Simulation summary

Mn2Ge (P63/mmc, no. 194), under biaxial strain of +1% in the (0001) plane by HSE06 -> net magnetic moment 2.79 μB per atom
Mg2GeSn (I4/mmm, no. 139) by HSE06 (remark: without LO-TO splitting) -> highest zone-center phonon frequency 219 cm⁻¹
half-Heusler SnRhNb by GW (G₀W₀@HSE06) -> computed band gap 1.05 eV
CaZnOS (calcium zinc oxysulfide) (P63mc, no. 186), uniaxial strain ∥ [11-20]: +1.5% by LDA -> energy relative to the unstrained cell 1.222 meV/atom, uniaxial stress, positive in tension 1.577 GPa
PbAgBr3 (Pm, no. 6) by PBEsol (remark: without LO-TO splitting) -> highest zone-center phonon frequency 158 cm⁻¹
Nb6C3N2 (C2/m, no. 12) by r2SCAN -> formation energy -0.90 eV per atom
ZrSi2C3 (Imm2, no. 44), uniaxial strain ∥ [010]: +3% by HSE06 -> computed smallest direct gap 1.010 eV, energy relative to the unstrained cell 6.731 meV/atom, uniaxial stress, positive in tension 5.900 GPa
CsKAu2F8 (Imm2) by SG4 (remark: doubtful) -> mean electron effective mass 2.69 electron masses
CaIn2O4 (calcium indium oxide) (Fd-3m, no. 227), using the CaY2O4 cell parameters by LDA (VWN) -> computed band gap 1.53 eV [experiment: unstrained CaIn2O4 (orthorhombic, Pnma): band gap = 3.88 eV (powder, diffuse reflectance)]
LaY2Ga (Pmm2) by HISS+SOC -> density of states within about 0.2 eV of the Fermi level 1.018 states/eV per atom, mean Fermi velocity 2.436 10⁵ m/s
A15 trimolybdenum silicide, using the Ti3Si cell parameters by SevenNet-0 (machine-learned potential) -> lowest optical phonon at the zone centre (negative if imaginary) 126.6 cm⁻¹
InAg2Mg3 (P4/mmm, no. 123) by r²SCAN+SOC -> volume 19.5 Å³ per atom
Y4Ir3Pd (P4/mmm) by LDA -> formation energy -0.85 eV per atom
Ta3ZrSi2 (Fmm2, no. 42) by BEEF-vdW -> volume 16.9 Å³ per atom
Bi3GaAl2Rb3H3 (R3, no. 146), uniaxial strain ∥ [1-100]: +1% by PBEsol -> volume 27.4 Å³ per atom
CoAl4 (I4/mmm) by MS1 -> formation energy -0.26 eV per atom [experiment: CoAl4 (phase not stated): formation enthalpy = -38.5 kcal/mol (298 K)]
stannite CZGeSe (I-42m, no. 121) by PET-OMAD-S (machine-learned potential) -> formation energy -0.34 eV per atom
In2B2AsBi3 (C2, no. 5) by PBEsol -> volume 25.5 Å³ per atom
Si2STe2Se (Cm, no. 8) by rVV10 (remark: doubtful) -> hole mass (harmonic mean over directions) 1.120 m_e
Cr5Te (Cmmm, no. 65), at 8 gigapascals by PBEsol -> density of states within about 0.2 eV of the Fermi level 0.808 states/eV per atom
Pb2IrO3 (Immm) by HSEsol -> density of states within about 0.2 eV of the Fermi level 0.218 states/eV per atom
GaIn2As2Sb (P-3m1, no. 164) by r²SCAN+SOC -> computed band gap 0.00 eV
AlAu2 (P63/mmc, no. 194) by HSE06 (remark: doubtful: it relaxed to a cell whose proportions differ from the given one's by over 8%; without LO-TO splitting) -> highest zone-center phonon frequency 309 cm⁻¹
MgHfIrGa (F-43m) by SevenNet-0 (machine-learned potential) -> formation energy -0.54 eV per atom